Calculated properties

Compound & experiment & Theory & Volume [Å³ per atom] \\
\hline
NaCl-type scandium antimonide & volume = 25.14 Å³/atom (diffraction) & PBEsol & 24.5 \\